Computed values

Formula; Symmetry; Case; Method; Remark; Computed band gap [eV]; experiment
ZnPt4Ni2Pd2; Imm2; -; HSE; -; 0.00; -
Ta2Mo5; R-3m; -; GGA-PBEsol; -; 0.00; -
HfS2Br2; C2/m; +1.5% biaxial strain in the (001) plane; GLLB-SC; -; 2.78; -
GeBiSe3; R-3; on the lattice of SiBiSe3; GW (G0W0 from HSE06); -; 1.37; -
C4H4GaI3N2; P-1; at 4 GPa; HSE06+D3(BJ); -; 3.00; -
Ta6PdPt; Pm-3; -; TPSS; -; 0.00; -
Na2MnSnSe4; I-4; -; DFT-LDA; -; 0.66; -
WO3; P4/nmm; +4.5% shear strain between [100] and [001]; r2SCAN50; -; 4.72; unstrained WO3 (monoclinic I (γ-WO3), P21/c): band gap = 2.71 eV (powder, quasi-cubic crystals, mixed {002}, {200}, {020} facets)
Pt2In; P63/mmc; on the lattice of Ni2In; HSE; -; 0.00; -
FeAlGe; P4/nmm; -; HSE; -; 0.00; -
AgLiCdSiS4; I-4; -; r2SCAN0; -; 3.86; -
Ge2H6O2Se; Cmcm; -; HSE06+D3; -; 3.84; -
ordered Au2Se0.5S0.5; R-3m; -; r²SCAN; doubtful: it relaxed to a cell whose proportions differ from the given one's by over 8%; 0.00; -
ZrAl3-type Pd3In; I4/mmm; +0.5% biaxial strain in the (001) plane; GGA-PBEsol; -; 0.00; -
Mg2CdSn3O6; Cm; +6.75% shear strain between [100] and [010]; r2SCANh; -; 2.53; -
V3GaC; Pm-3m; -; r²SCAN; -; 0.00; -
Ni4In2SnSb; Pm; -; HSEsol; -; 0.00; -
Rb2CuAuCl2Br4; I4/mmm; at 0.5 GPa; PBE0; -; 1.69; -
Sc2AlSi2; Immm; -; HSE; -; 0.00; -
CSe2; Cmce; -; HISS+SOC; -; 2.71; -
NbWIrCu; Pmm2; -; HSEsol; -; 0.00; -
CaZnSi; P6_3/mmc; -; HSE; -; 0.00; -
C8H6N2S6; P2_1/c; at 1 GPa; HSE06+D3(BJ); -; 0.98; -
MnCoPd2Ni2; P2/m; -; PBEsol+DMFT; -; 0.00; -
Au7Li; I4/mmm; -; DFT-LDA; -; 0.00; -
Li4H16Sb3PC4O12; P1; -; GGA-PBEsol; -; 3.52; -
Au5Pd; P4/mmm; -; HISS; -; 0.00; -
LaHgPb; P6_3mc; -; AM05; -; 0.00; -
Ge4Sn3Se2Te5; R3m; -; AK13; -; 0.00; -
Sc4RhCo2Zn; R-3m; -; HSE; -; 0.00; -
In2Al4As5Sb; P3m1; at 8 GPa; r²SCAN; -; 0.83; -
ScNbO4; Cmmm; -; r²SCAN; -; 2.37; ScNbO4 (monoclinic wolframite-type, P2/c): band gap = 4.8 eV (powder, UV-vis diffuse reflectance)